First-principles data

- KLaTi₂O₆ (space group #38): SevenNet-0 (machine-learned potential) wavenumber of the lowest-lying optical phonon at the Brillouin zone centre (negative if imaginary) 58.25 cm^-1
- CdZn₂Te₃ (space group #156): PET-MAD-S 1.6 (machine-learned potential) volume per atom 30.6 Å^3/atom
- Ag₄V₂O₇ (silver pyrovanadate) (space group #164): DFT-r2SCAN directionally averaged hole effective mass (harmonic mean) 1.754 m0
- Ga₂AlN₂Sb (space group #156): MACE-MPA-0 (machine-learned potential) ΔH_f -0.47 eV/atom
- Zr₂PtCu (space group #123): SevenNet-l3i5 (machine-learned potential) elastic stiffness c44 44.33 GPa, ν_H 0.403, longitudinal sound velocity v_l (polycrystalline) 4.074 km/s, isotropic aggregate V_S 1.641 km/s, Debye temperature Θ_D from the average sound velocity 210.5 K
- CsCl-type CoGa, biaxially strained by -1.5% in the (001) plane: PET-MAD-S 1.6 (machine-learned potential) (remark: without LO-TO splitting) highest Γ-point phonon frequency 254 cm^-1
- Bi2O2Se (space group I4/mmm), +1.5% uniaxial strain along [001], other dimensions held: DFT-PBEsol (remark: without LO-TO splitting) highest Γ-point phonon frequency 437 cm^-1
- SnGeSe₄ (space group #82): PET-OMat-S+D3(BJ) (machine-learned potential) (remark: doubtful: it relaxed to a cell whose proportions differ from the given one's by over 8%) volume per atom 27.8 Å^3/atom
- YScInN₃ (space group #44): BLYP directionally averaged hole effective mass (harmonic mean) 0.536 m0
- In3Al2As5 (space group R3m): DFT-r2SCAN CBM effective mass 0.06 m0
- TiMo₃N₄ (space group #187): PET-MAD-S 1.6 (machine-learned potential) volume per atom 9.9 Å^3/atom
- GeSc₂Te₄ (space group #119): DFT-PBEsol volume per atom 27.9 Å^3/atom
- PbSnSTe (space group #160): DFT-PBE volume per atom 30.0 Å^3/atom
- Ru₃Pt₂ (space group #164), same cell size and shape as Ru₃Ni₂: DFT-PBE nearest-neighbor distance averaged over all atoms 2.402 angstrom, ⟨d_NN⟩ (Pt site, 11-fold coordination) 2.558 angstrom
- BP (boron phosphide) (space group #194): DFT (LDA) (remark: doubtful) elastic stiffness c44 8.63 GPa, ν_H 0.221 [experimental value: BP (F-43m): Poisson's ratio 0.15 (polycrystal, derived from nanoindentation modulus and X-ray bulk modulus)]
- TiTaRu₂ (space group #123): DFT-PBE (remark: without LO-TO splitting) highest Γ-point phonon frequency 264 cm^-1
- Sn3GeO8 (space group P2): DFT-PBE volume per atom 11.9 Å^3/atom
- LuNaSSe (space group #109), uniaxial strain ∥ [110]: +1%: PBE+rVV10L directionally averaged hole effective mass (harmonic mean) 0.515 m0
- PdPtSi₂ (space group #31): DFT-PBEsol crystallographic density D_x 10.09 g/cm^3, nearest-neighbor distance averaged over all atoms 2.423 angstrom, lattice parameter along the a axis 3.560 angstrom, b 5.545 angstrom, c-axis lattice parameter 5.966 angstrom, ⟨d_NN⟩ (Pt site, 10-fold coordination) 2.653 angstrom
- YP (yttrium phosphide) (space group #225): DFT-PBEsol density of electronic states g(E) within roughly 0.2 eV on either side of the Fermi level 0.116 states/eV per atom, modulus of rigidity (Hill average) 61.75 GPa, VRH-averaged elastic modulus E 151.2 GPa, elastic stiffness c11 220.8 GPa, elastic stiffness c12 26.99 GPa, elastic stiffness c44 45.30 GPa
- Co₃NiGe₄ (space group #146): BLYP (remark: doubtful: the k-mesh, or the interpolation on it, may be too coarse) density of electronic states g(E) within roughly 0.2 eV on either side of the Fermi level 0.478 states/eV per atom
- La₃NbO₇ (space group #63), uniaxial strain ∥ [100]: -1.2%: DFT (LDA) volume per atom 14.2 Å^3/atom [experimental value: unstrained La3NbO7 (Cmcm): volume 15.01 Å³/atom (diffraction)]
- WRu₂Al (space group #225): DFT-r2SCAN density of electronic states g(E) within roughly 0.2 eV on either side of the Fermi level 1.006 states/eV per atom, Fermi-surface average of v_F 2.531 10⁵ m/s
- ZrNb2N3 (space group P-3m1), at 8 GPa: DFT-r2SCAN density of electronic states g(E) within roughly 0.2 eV on either side of the Fermi level 0.384 states/eV per atom
- La₂Cl₃I₃ (space group #38): PBE+D3(BJ) modulus of rigidity (Hill average) 14.32 GPa, VRH-averaged elastic modulus E 36.31 GPa
- CaOsO2Se (space group P4/mmm): DFT-r2SCAN density of electronic states g(E) within roughly 0.2 eV on either side of the Fermi level 0.427 states/eV per atom
- In₂GaAlO₆ (space group #187), 4 GPa: WC calculated electronic band gap 2.16 eV
- HfZrO₄ (HZO) (space group #4): MACE-MPA-0 (machine-learned potential) volume per atom 11.5 Å^3/atom
- IrCuGa6 (space group P-6m2): DFT-PBEsol ΔH_f -0.10 eV/atom
- SnCuPF (space group #123): DFT-PBE ΔH_f -0.66 eV/atom
- KCuH₃ (space group #140), uniaxial strain ∥ [110]: +2.4%: DFT-r2SCAN (remark: doubtful: the cells may differ in a second way, such as a distortion that only some of them made, so their differences needn't come from the stated change; without LO-TO splitting) highest Γ-point phonon frequency 1653 cm^-1
- RuTaO₄ (space group #65), 5 GPa: DFT-PBE net magnetization 0.10 μB per atom